1. Ti₃VMn₄B₄ in Amm2, No. 38: SevenNet-l3i5 (machine-learned potential) VRH shear modulus G 122.8 GPa, Young's modulus E in the Hill approximation 319.8 GPa, maximum zone-centre vibrational frequency of the computational cell 757.2 cm-1, mixing energy relative to VMnB and TiMnB in the Fmmm structure -43.10 meV per atom, Poisson's ratio (Voigt–Reuss–Hill average) 0.302, longitudinal acoustic velocity (polycrystalline average) 8.257 km s⁻¹
2. NbSb₂O₇F in Cmmm, No. 65: SevenNet-0 (machine-learned potential) VRH shear modulus G 100.9 GPa, Young's modulus E in the Hill approximation 257.3 GPa, maximum zone-centre vibrational frequency of the computational cell 811.7 cm-1, Poisson's ratio (Voigt–Reuss–Hill average) 0.276, longitudinal acoustic velocity (polycrystalline average) 7.632 km s⁻¹, polycrystalline shear wave velocity 4.247 km s⁻¹
3. NiHfO₃ in R-3, No. 148: DFT (PBE) VRH shear modulus G 65.20 GPa, Young's modulus E in the Hill approximation 172.2 GPa, second-order elastic constant C11 272.4 GPa, second-order elastic constant C12 156.0 GPa, second-order elastic constant C13 97.69 GPa, second-order elastic constant C33 218.9 GPa
4. Ga2Al2Sb3As in Fmm2: PET-MAD-S 1.6 (machine-learned potential) VRH shear modulus G 30.64 GPa, Young's modulus E in the Hill approximation 77.26 GPa, maximum zone-centre vibrational frequency of the computational cell 339.1 cm-1, mixing energy relative to GaAlAs₂ and GaAlSb₂ in the P-4m2 structure 14.58 meV per atom
5. SnGeSi₂O₈ in Pm, No. 6: SevenNet-l3i5+D3(BJ) (machine-learned potential) VRH shear modulus G 141.6 GPa, Young's modulus E in the Hill approximation 356.0 GPa, maximum zone-centre vibrational frequency of the computational cell 895.4 cm-1, Poisson's ratio (Voigt–Reuss–Hill average) 0.257, longitudinal acoustic velocity (polycrystalline average) 8.816 km s⁻¹, polycrystalline shear wave velocity 5.042 km s⁻¹
6. WMoSi₄ in Cmmm, No. 65: DFT (PBEsol) VRH shear modulus G 195.3 GPa, Young's modulus E in the Hill approximation 455.2 GPa, Poisson's ratio (Voigt–Reuss–Hill average) 0.165, longitudinal acoustic velocity (polycrystalline average) 7.735 km s⁻¹, polycrystalline shear wave velocity 4.899 km s⁻¹, Θ_D (elastic) 676.6 K
7. In10AlGaN12 in I-42m: PET-OMat-S (machine-learned potential) VRH shear modulus G 60.88 GPa, Young's modulus E in the Hill approximation 157.5 GPa, maximum zone-centre vibrational frequency of the computational cell 592.6 cm-1, mixing energy relative to In₅AlN₆ and In₅GaN₆ in the P-4m2 structure -0.086 meV per atom, Poisson's ratio (Voigt–Reuss–Hill average) 0.293, Vickers hardness (empirical model) 9.193 GPa
8. gallium antimonide: DFT (PBE) (remark: doubtful: the k-mesh, or the interpolation on it, may be too coarse) VRH shear modulus G 21.50 GPa, Young's modulus E in the Hill approximation 55.71 GPa, second-order elastic constant C11 71.12 GPa, second-order elastic constant C12 32.64 GPa, second-order elastic constant C44 23.15 GPa, Poisson's ratio (Voigt–Reuss–Hill average) 0.296 [lab value: shear modulus = 34.2 GPa (isotropic average of measured elastic constants), Young's modulus = 88 GPa (zincblende, isotropic polycrystal average), C11 = 88.87 GPa (single crystal, 293 K, ultrasonic), C12 = 40 GPa, C44 = 43.24 GPa (single crystal, 293 K, ultrasonic), Poisson's ratio = 0.248 (isotropic average of measured elastic constants)]
9. Cd4STe3 in Pmm2: Stillinger-Weber (force field) VRH shear modulus G 22.86 GPa, Young's modulus E in the Hill approximation 58.85 GPa, maximum zone-centre vibrational frequency of the computational cell 346.2 cm-1, Poisson's ratio (Voigt–Reuss–Hill average) 0.287, longitudinal acoustic velocity (polycrystalline average) 3.664 km s⁻¹, polycrystalline shear wave velocity 2.002 km s⁻¹
10. Si₂SnGe in P-4m2, No. 115: DFT-LDA VRH shear modulus G 47.40 GPa, Young's modulus E in the Hill approximation 116.6 GPa, Poisson's ratio (Voigt–Reuss–Hill average) 0.230, longitudinal acoustic velocity (polycrystalline average) 5.593 km s⁻¹, polycrystalline shear wave velocity 3.311 km s⁻¹, Θ_D (elastic) 379.8 K
11. Ba₂ZrTiO₆ in P4/mmm, No. 123: MACE-MPA-0 (machine-learned potential) VRH shear modulus G 91.31 GPa, Young's modulus E in the Hill approximation 229.0 GPa, second-order elastic constant C11 282.2 GPa, second-order elastic constant C12 93.45 GPa, second-order elastic constant C13 93.51 GPa, second-order elastic constant C33 271.4 GPa
12. HfZrTiGeO₈ in I-4, No. 82: SevenNet-0 (machine-learned potential) VRH shear modulus G 53.44 GPa, Young's modulus E in the Hill approximation 147.2 GPa, second-order elastic constant C11 340.4 GPa, second-order elastic constant C12 171.5 GPa, second-order elastic constant C13 125.5 GPa, second-order elastic constant C33 292.8 GPa